When In substituting for Ir in Cr3Ir in Pm-3n (1 in 8) is calculated with rMS-RPBEl, the electronic DOS in a window of about ±0.4 eV centered on the Fermi energy is 1.224 states/eV per atom.
We ran PET-OMat-S (machine-learned potential) on Pd5Cu4 in I4/mmm and found that its lowest ω_opt(Γ) (< 0 if imaginary) is 102.5 cm⁻¹.
When the (100) surface of LaAuAl in Imm2 (9.2 Å film) is calculated with hybrid DFT (HSE06), the electron work function is 3.43 eV.
When the (110) surface of Sc3CP in Cmcm (13.3 Å film) is calculated with DFT (r2SCAN), the electronic DOS in a window of about ±0.2 eV centered on the Fermi energy is 0.779 states/eV per atom.
When the tetragonal Mg₂LaInSi (100) surface in I4mm, no. 107 (thickness t = 8.8 Å) is calculated with mBEEF, the electron work function is 3.70 eV.
When the cubic CuSn₂ (111) surface in Fm3̄m, no. 225 (thickness t = 7.4 Å) is calculated with PET-OMat-S (machine-learned potential), the γ_surf is 0.44 J/m^2.
When orthorhombic dicopper oxide in Cmcm, no. 63 is calculated with r2SCAN+rVV10, the average volume per atom is 12.8 Å3/atom. In experiments on Cu2O (Pn-3m), the volume is 12.97 Å³/atom (diffraction).
When Nb substituting for Mo in MoInF6 in R-3 (1 in 4) is calculated with CAM-B3LYP, the calculated largest energy gap near the Fermi level is 5.122 eV, the calculated energy gap between occupied and unoccupied states is 5.122 eV, the total spin magnetic moment of the cell is 11 μ_B and the maximum site-projected spin moment is 2.024 μ_B.
We ran hybrid DFT (HSE06) on CoPS in Pmn21 and found that its calculated band gap E_g is 1.14 eV. Experimentally, CoPS (pyrite-type derivative, tetragonal) has a band gap of 0.4 eV (298 K).
We ran r2SCAN+SOC on a boron-for-carbon substitution (next to 3 Hf and 3 Nb) in rhombohedral Hf₂Nb₂Ti₃C₇ in R3̄m, no. 166 (doped with 14.3% boron) and found that its electronic DOS in a window of about ±0.4 eV centered on the Fermi energy is 0.216 states/eV per atom.
We ran PET-OMat-S+D3(BJ) (machine-learned potential) on monoclinic Cs₂NaLi₂Br₅ in C2/m, no. 12 and found that its incompressibility is 16 GPa.
We ran vdW-DF-cx on the hexagonal La₆IrSn₂ (101̄0) surface in P6̄2m, no. 189 (thickness t = 7.3 Å) (remark: doubtful: it includes the strain energy of another functional's geometry) and found that its γ_surf is 1.17 J/m^2.
We ran PBE0 on C substituting for N in H4MnAs3NS6 in R3 (1 in 4) and found that its total spin magnetic moment of the cell is 19 μ_B and its maximum site-projected spin moment is 4.500 μ_B.
We ran DFT (PBEsol) on tetragonal HfAgZn in P4/nmm, no. 129 (remark: without LO-TO splitting) and found that its highest Γ-point phonon frequency is 174 cm⁻¹.
When a neutral Al-on-Ag antisite in AgCu4Al3 in Pmma (32-atom cell) is calculated with DFT (r2SCAN), the average outward movement of the atoms coordinating the defect site is -0.047 Å and the maximum host-atom displacement is 0.123 Å.
When a tin-for-selenium substitution in rhombohedral Ag₃NO₃Se in R3c, no. 161 (site fraction 1/4) is calculated with PET-OMat-S (machine-learned potential), the substitutional energy is -0.64 eV.
We ran optB88-vdW on monoclinic La₃IrPt₂ in C2/m, no. 12 and found that its electronic DOS in a window of about ±0.4 eV centered on the Fermi energy is 0.616 states/eV per atom.
When the rhombohedral Ti₂Nb₂C₃N (112̄0) surface in R3̄m, no. 166 (thickness t = 4.6 Å) is calculated with DFT (r2SCAN), the electronic DOS in a window of about ±0.2 eV centered on the Fermi energy is 0.467 states/eV per atom.
When the orthorhombic Ir₂Rh (001) surface in Immm, no. 71 (thickness t = 12.1 Å) is calculated with DFT-LDA (remark: doubtful: it includes the strain energy of another functional's geometry), the γ_surf is 4.01 J/m^2.
When monoclinic W₃Si₅C₈ in Cm, no. 8 is calculated with DFT (r2SCAN), the electronic DOS in a window of about ±0.4 eV centered on the Fermi energy is 0.198 states/eV per atom.
We ran HISS on the hexagonal Zr₃RhGa₅ (101̄0) surface in P6̄2m, no. 189 (thickness t = 5.7 Å) and found that its calculated band gap E_g is 0.00 eV.
We ran WC on the tetragonal FeCo₅Ni₂ (100) surface in I4/mmm, no. 139 (thickness t = 8.7 Å) and found that its electronic DOS in a window of about ±0.2 eV centered on the Fermi energy is 1.320 states/eV per atom, its spin polarization around the Fermi energy is -75.64 % and its maximum site-projected spin moment is 2.962 μ_B.
When monoclinic IrRh₅Co₈ in C2, no. 5 is calculated with DFT (r2SCAN) (remark: doubtful), the average volume per atom is 12.4 Å3/atom.
When the rhombohedral CuAlF₆ (112̄0) surface in R3̄, no. 148 (thickness t = 4.8 Å) is calculated with DFT (r2SCAN), the net magnetic moment μ is 0.00 μ_B/atom.